Computed values

With r2SCAN+rVV10, we obtain for monoclinic Au1 Br2 Cs1 [C2/c] a V/N of 36.3 Å3/atom.
Calculations on tetragonal lanthanum oxybromide (LaOBr) [P4/nmm] with GGA-PBE yield a V/N of 24.7 Å3/atom. As measured, it has a volume of 21.31 Å³/atom (diffraction).